First-principles data

compound	space group	system	theory	remark	result	observed
scandium molybdenum tin nitride (ScMoSnN)	P-3m1, No. 164	-	r²SCAN+SOC	-	density of states within about 0.2 eV of the Fermi energy 0.539 states/eV per atom	-
barium cobalt oxide (Ba$_{3}$CoO$_{6}$)	C2/m, No. 12	-	r²SCAN	-	density of states within about 0.2 eV of the Fermi energy 0.394 states/eV per atom; near-E$_{F}$ spin polarization -99.82 %; largest local spin magnetic moment μ$_{spin}$ 1.826 Bohr magnetons	-
Nb-W compound Nb$_{3}$W	Pm-3n, No. 223	+1.12% shear strain between [001] and [110]	SCAN	-	density of states within about 0.2 eV of the Fermi energy 1.185 states/eV per atom	-
PdCu	P-6m2	-	HSE03	-	density of states within about 0.2 eV of the Fermi energy 0.356 states/eV per atom; average v$_{F}$ 7.693 10⁵ m/s	-
LaCuSb	P63/mmc	-	WC	-	density of states within about 0.2 eV of the Fermi energy 0.849 states/eV per atom	-
Au3SF2	Immm	+1.6% uniaxial strain along [100]	vdW-DF2	-	density of states within about 0.2 eV of the Fermi energy 0.293 states/eV per atom; energy relative to the unstrained structure 0.625 meV per atom; uniaxial normal stress (compression negative) 0.611 GPa	-
yttrium nickel aluminum germanide (Y$_{3}$NiAl$_{3}$Ge$_{2}$)	P-62m, No. 189	-	HSE	-	density of states within about 0.2 eV of the Fermi energy 0.404 states/eV per atom	-
Mn-Bi compound MnBi$_{2}$	Pnnm, No. 58	-	vdW-DF2	not the ground state; doubtful: it relaxed to a cell whose proportions differ from the given one's by over 8%	density of states within about 0.2 eV of the Fermi energy 0.474 states/eV per atom; near-E$_{F}$ spin polarization 24.75 %; largest local spin magnetic moment μ$_{spin}$ 3.463 Bohr magnetons	-
Ag-Cu-Sn compound AgCu$_{2}$Sn$_{2}$	P-6m2, No. 187	-	MS2	-	density of states within about 0.2 eV of the Fermi energy 0.369 states/eV per atom	-
iron cobalt palladium nitride (FeCo$_{2}$PdN)	P4/mmm, No. 123	+2.25% shear strain between [110] and [001]	LDA+SOC	-	density of states within about 0.2 eV of the Fermi energy 1.098 states/eV per atom; largest local spin magnetic moment μ$_{spin}$ 2.575 Bohr magnetons; maximum absolute local orbital moment 0.064 Bohr magnetons	-
Mn-Al compound Mn$_{2}$Al	I4/mcm, No. 140	-	HSE	not the ground state; doubtful	density of states within about 0.2 eV of the Fermi energy 0.581 states/eV per atom; C$_{11}$ 206.9 GPa; C$_{12}$ 181.6 GPa; C$_{13}$ 58.58 GPa; C$_{33}$ 343.1 GPa; C$_{44}$ 81.36 GPa	-
dysprosium iridium silicide (DyIrSi$_{3}$)	I4mm, No. 107	-2% uniaxial strain along [100]	GGA-PBEsol	-	density of states within about 0.2 eV of the Fermi energy 1.596 states/eV per atom; near-E$_{F}$ spin polarization -84.70 %; largest local spin magnetic moment μ$_{spin}$ 4.661 Bohr magnetons; energy relative to the unstrained structure 3.302 meV per atom; uniaxial normal stress (compression negative) -3.166 GPa	unstrained DyIrSi3 (I4mm): ordered moment = 8.7 μB (for Dy, average moment, incommensurate modulated structure, 161Dy Mossbauer)
Pb2HgSnTe4	P4mm, no. 99	-	vdW-DF3-opt2	-	density of states within about 0.2 eV of the Fermi energy 0.341 states/eV per atom	-
Lu$_{2}$Pd$_{2}$PBiO$_{2}$	P4mm, No. 99	on the lattice of La2Pd2PBiO2	mBEEF	-	density of states within about 0.2 eV of the Fermi energy 0.589 states/eV per atom	-
Ta-W-Al compound TaWAl	Fmm2, No. 42	-	HISS	-	density of states within about 0.2 eV of the Fermi energy 0.264 states/eV per atom	-
HfIrCo4	F-43m	-	HSE	doubtful: the k-mesh, or the interpolation on it, may be too coarse	density of states within about 0.2 eV of the Fermi energy 0.587 states/eV per atom; near-E$_{F}$ spin polarization -9.65 %	-
Zr-Mo compound Zr$_{5}$Mo	C2/m, No. 12	-	SG4	-	density of states within about 0.2 eV of the Fermi energy 1.338 states/eV per atom	-
Zr-Ti-Pd compound ZrTiPd	P4/nmm, No. 129	-1.6% biaxial strain in the (001) plane	PBEsol+SOC	-	density of states within about 0.2 eV of the Fermi energy 0.975 states/eV per atom	-
γ′-trinickel aluminide	Pm-3m, No. 221	+3.6% biaxial strain in the (110) plane, other dimensions held	GGA-PBEsol	-	density of states within about 0.2 eV of the Fermi energy 0.938 states/eV per atom; average v$_{F}$ 2.289 10⁵ m/s; near-E$_{F}$ spin polarization -45.01 %; largest local spin magnetic moment μ$_{spin}$ 0.271 Bohr magnetons; energy relative to the unstrained structure 38.89 meV per atom; average of the two in-plane principal stresses (tension taken as positive) 14.52 GPa	unstrained Ni3Al (cubic Cu3Au type (L1_2), Pm-3m): ordered moment = 0.075 μB (for Ni, magnetisation)
Ti-Nb-Co compound Ti$_{4}$NbCo	P4/mmm, No. 123	-	HSE	-	density of states within about 0.2 eV of the Fermi energy 0.755 states/eV per atom; near-E$_{F}$ spin polarization -10.05 %; polycrystalline shear modulus in the Voigt-Reuss-Hill approximation 57.54 GPa; Hill-averaged Young's modulus 151.2 GPa; C$_{11}$ 243.0 GPa; C$_{12}$ 60.17 GPa	-
Hf-Ti-Al compound HfTiAl$_{6}$	P4/mmm, No. 123	-	HSE	-	density of states within about 0.2 eV of the Fermi energy 0.504 states/eV per atom	-
BaPdPO6	P312	-	rev-vdW-DF2	-	density of states within about 0.2 eV of the Fermi energy 0.580 states/eV per atom	-
Ag-Pd-Ni compound Ag$_{3}$PdNi	P2/m, No. 10	at 4 GPa	LDA	-	density of states within about 0.2 eV of the Fermi energy 0.560 states/eV per atom	-
perovskite Ti$_{3}$AlC	-	-	LDA	-	density of states within about 0.2 eV of the Fermi energy 0.566 states/eV per atom	-
CaPdIn5	P4/mmm	-	HSE	-	density of states within about 0.2 eV of the Fermi energy 0.324 states/eV per atom	-
dicobalt carbide	Pnnm, No. 58	-	GGA-PBEsol	-	density of states within about 0.2 eV of the Fermi energy 0.929 states/eV per atom; polarization-averaged intraband plasma energy 3.678 eV; orientationally averaged ρλ figure of merit 9.382 10⁻¹⁶ Ω m²	-
Ni4InGe3	Im-3m	-	r²SCAN+rVV10	-	density of states within about 0.2 eV of the Fermi energy 0.439 states/eV per atom	-
calcium cobalt silicide (CaCo$_{2}$Si$_{2}$)	I4/mmm, No. 139	+1% uniaxial strain along [110]	GGA-PBEsol	-	density of states within about 0.2 eV of the Fermi energy 0.437 states/eV per atom; energy relative to the unstrained structure 1.086 meV per atom; uniaxial normal stress (compression negative) 2.364 GPa	-
barium gallium hydride (BaGa$_{2}$H$_{2}$)	P-3m1, No. 164	-	r²SCAN	-	density of states within about 0.2 eV of the Fermi energy 0.042 states/eV per atom	-
copper(II) phosphide	P-4m2, No. 115	-	HSEsol	-	density of states within about 0.2 eV of the Fermi energy 0.293 states/eV per atom	-
MgPdCuGe	F-43m	-	GGA-PBEsol	-	density of states within about 0.2 eV of the Fermi energy 0.280 states/eV per atom; average v$_{F}$ 8.911 10⁵ m/s; polycrystalline shear modulus in the Voigt-Reuss-Hill approximation 19.06 GPa; Hill-averaged Young's modulus 54.13 GPa; C$_{11}$ 119.0 GPa; C$_{12}$ 110.0 GPa	-
Mg-Zn-Cu compound Mg$_{4}$ZnCu$_{3}$	P4/mmm, No. 123	-	r²SCAN+SOC	-	density of states within about 0.2 eV of the Fermi energy 0.256 states/eV per atom	-